compound; symmetry; case; functional; remark; calculated energy gap [eV]; experiment
CrThS3; Pnma; -; HSE06; -; 2.0; -
MnScO3; Cc, #9; -; r2SCAN+U; -; 0.5; -
NiCoTe3; Imma, #74; -; r2SCAN+rVV10; -; 0.0; -
Li9Ca2AlNF13; I4mm; -; HSE06; -; 4.3; -
MgAuScSiS4; P1, #1; -; r2SCAN+rVV10; -; 0.0; -
spinel Sn3N4; Fd-3m, #227; -; r2SCANh; -; 1.7; band gap = 1.6 eV (powder, soft X-ray absorption and emission spectroscopy)
Sr2YBiO6; Pn-3, #201; -; DD-RSH-CAM with spin-orbit coupling; -; 5.4; -
ZrWO4; C2/m, #12; -; HSE06; -; 0.9; -
LaV3O6; P21/c, #14; -; r2SCAN+U; -; 1.2; -
MnPdGe2; P21/c; -; r2SCAN; -; 0.0; -
PdTiO4; Pmn21, #31; -; r2SCANh; -; 1.7; -
FeInO3; R3m, #160; -; HSE06; -; 3.0; -
InGaSe; R-3m, #166; -; r2SCAN+rVV10; -; 0.0; -
Zr2TiAs4; R-3m, #166; spin-paired calculation; r2SCAN+rVV10; -; 0.0; -
RbSiNH4F14; I-4, #82; -; GW (G0W0@r2SCAN); -; 10.4; -
ordered GeSe0.5S0.5; R3m, #160; -; HSE06; -; 0.7; GeSe0.5S0.5 (alloy, Pnma): band gap = 1.38 eV (polarised absorption and photoreflectance)
Lu2Si2O7; C2/m; -; an optimally tuned hybrid with spin-orbit coupling; -; 8.1; optical gap = 7.15 eV (10 K, exciton peak in synchrotron VUV luminescence excitation)
Ga2MoSe6; P1, #1; -; r2SCAN+rVV10; -; 0.0; -
Fe5ZrO8; R3m, #160; -; r2SCAN; -; 0.5; -
WSi2B2; Aea2, #41; -; r2SCAN; -; 1.1; -
Ce3EuErN5; Cm; -; r2SCAN; 4f levels left out; 0.0; -
RbNbO3; P63mc, #186; -; r2SCAN; -; 2.7; -
HgTa4O11; C2/c, #15; -; r2SCANh; -; 4.3; -
RuSbTe4; Pm, #6; -; r2SCAN+rVV10; -; 0.0; -
SeO2; P42/mbc; -; r2SCAN; -; 4.0; -
rock-salt CrSe; -; -; r2SCAN; -; 0.0; -
CsAsTe; I-4, #82; start: HSE06; GW (G0W0@HSE06); -; 2.8; -
BaGa2MoS6; Pc, #7; -; r2SCAN; -; 0.5; -
K8Os3TaNb4O24; P4/mmm, #123; -; HSE06; -; 1.3; -
K3Ni2SbO6; C2/m; -; r2SCAN+rVV10; -; 2.8; -
NiAlO2; C2/m; -; HSE06; -; 1.6; -
Sr4O3; P63/mmc, #194; -; r2SCAN; -; 0.0; -